DFT results

(110)-oriented zinc-blende SnGe surface, 11.0-Å-thick slab passivated with hydrogen; GGA-PBE; valence band maximum below the vacuum level: 4.49 eV
(100)-oriented tetragonal Sr2HfSnO6 surface (space group I4/m), film thickness 11.4 Å; MACE-MPA-0 (machine-learned potential); surface formation energy: 1.17 J m⁻²
Mg3RuC4 (space group Immm), (100) surface, 8.5 Å film; GGA-PBEsol; E_vac − EF: 3.77 eV
(100)-oriented monoclinic TaNbC2 surface (space group C2/m), film thickness 17.8 Å; r²SCAN; computed band-gap energy: 0.00 eV
KInGa2 (space group Fm-3m); GGA-PBEsol; ν (Hill average): 0.355; speed of sound (longitudinal, polycrystalline): 2.997 km s⁻¹; polycrystalline shear wave velocity: 1.421 km s⁻¹; θD from the mean sound velocity: 166.8 K
monoclinic TaNbO5 (space group Pm), substitutional nitrogen on the oxygen site (next to 2 Ta), substitution level 1/20; r²SCAN; cell parameter a: 3.841 angstrom; unit cell dimension b: 3.856 angstrom; c lattice constant: 6.858 angstrom; average distance from the dopant site to its 2 nearest neighbors: 1.989 angstrom; relative change in volume per atom: 0.138 %
cubic Hg4Se3S (space group P-43m); Stillinger-Weber (force field); average volume per atom: 27.4 Å3/atom
orthorhombic BaSnO3 (space group Cmmm), neutral barium vacancy, biaxial ε∥ = -1.2% on (110), 30 atoms/cell; GGA-PBEsol (remark: doubtful: the moment doesn't fit the electron count, so bands are partly filled on this k-mesh); computed maximum bandgap in the neighbourhood of the Fermi energy: 0.518 eV; computed occupied-unoccupied gap: 0.000 eV [lab value: undoped BaSnO3 (perovskite, Pm-3m): band gap 3.1 eV]
rhombohedral Ni4GeSi3 (space group R3), substitutional arsenic on the germanium site, substitution level 1/4; GGA-PBEsol; cell parameter a: 6.352 angstrom; c lattice constant: 7.963 angstrom; average distance from the dopant site to its 7 nearest neighbors: 2.485 angstrom; relative change in volume per atom: 0.572 %
(11-20)-oriented trigonal MgZn2Te3 surface (space group P3m1), film thickness 8.7 Å; GGA-PBEsol; valence band maximum below the vacuum level: 5.42 eV
(0001)-oriented hexagonal Na3Bi surface (space group P6_3/mmc), film thickness 19.3 Å; MS2 (remark: doubtful: it includes the strain energy of another functional's geometry); surface formation energy: 0.27 J m⁻²
(111)-oriented cubic Cs2HfCl6 surface (space group Fm-3m), film thickness 17.9 Å; PET-MAD-S 1.6 (machine-learned potential); surface formation energy: 0.07 J m⁻²
B2 YAu (space group Pm-3m); r²SCAN; average DOS within approximately ±0.4 eV of the Fermi level: 0.582 states/eV per atom
orthorhombic Hf4CN2 (space group Cmme), neutral hafnium vacancy (next to 4 N), 28-atom supercell; GGA-PBE; average DOS within approximately ±0.4 eV of the Fermi level: 0.385 states/eV per atom
triclinic Cs4H4Se3SO16 (space group P1); GGA-PBEsol; mean nearest-neighbour (NN) distance of selenium for a coordination number of 4: 1.675 angstrom
monoclinic GeSi5N8 (space group Pm); HSE06@PBE; computed maximum bandgap in the neighbourhood of the Fermi energy: 5.455 eV; computed occupied-unoccupied gap: 5.455 eV
alpha′-Ag3In (space group Pm-3m), Sn substituting for In, 1 in 8; PET-MAD-S 1.6 (machine-learned potential); energy of substitution: 0.32 eV
cubic GaAs; GGA-PBE (remark: doubtful); average volume per atom: 23.7 Å3/atom [lab value: volume 22.59 Å³/atom (diffraction)]
Lu3GaO6 (space group R-3), Cd substituting for Ga (site 2 of 2), 1 in 4; r²SCAN; cell parameter a: 9.185 angstrom; c lattice constant: 10.73 angstrom; average distance from the dopant site to its 6 nearest neighbors: 2.198 angstrom; relative change in volume per atom: 2.401 %
Cd2V2O7 (space group C2/m), (110) surface, 16.6 Å film; B3LYP; computed band-gap energy: 4.30 eV
orthorhombic Cd3TeSe2 (space group Cmc2_1); GLLB-SC; hole effective mass (harmonic mean over directions): 0.247 m₀
MgSn3O4 (space group Pmm2); PBE+D3(BJ); hole effective mass (harmonic mean over directions): 0.650 m₀
monoclinic Sb4S3Te3 (space group Cm); r2SCAN+D4 (remark: doubtful: it includes the strain energy of another functional's geometry); formation enthalpy: -0.16 eV atom⁻¹
Ga2Al3P3As2 (space group Cm), neutral P-on-Ga antisite (next to 3 As and 1 P), 30-atom cell; HSE06@PBE; computed maximum bandgap in the neighbourhood of the Fermi energy: 1.115 eV; computed occupied-unoccupied gap: 0.591 eV
orthorhombic BaTiO3 (space group Pmm2), substitutional fluorine on the oxygen site (site 2 of 3), +0.8% (100) epitaxial strain, dopant fraction 1/24; SevenNet-0+D3(BJ) (machine-learned potential); energy of substitution: -0.81 eV
trigonal VSiC2 (space group P3m1); PET-MAD-S 1.6 (machine-learned potential); elastic stiffness coefficient c44: 80.97 GPa
1T-HfSe2 (space group P-3m1), sheet, 4L; GGA-PBE; valence band maximum below the vacuum level: 5.43 eV
(10-10)-oriented hcp Hf surface (space group P6_3/mmc), film thickness 8.2 Å; GGA-PBE (remark: doubtful: it includes the strain energy of another functional's geometry); surface formation energy: 1.85 J m⁻²
monoclinic Cd4P6ICl (space group C2); PET-OMAD-S (machine-learned potential); formation enthalpy: -0.32 eV atom⁻¹
tetragonal MnFe2Ni2 (space group I4mm); MEAM (force field); bulk elastic modulus: 168 GPa
monoclinic Al3GaPAs2Sb (space group Cm); GGA-PBE; average volume per atom: 24.4 Å3/atom
CoCuAl2 (space group P4/mmm); MACE-MPA-0 (machine-learned potential); bulk elastic modulus: 157 GPa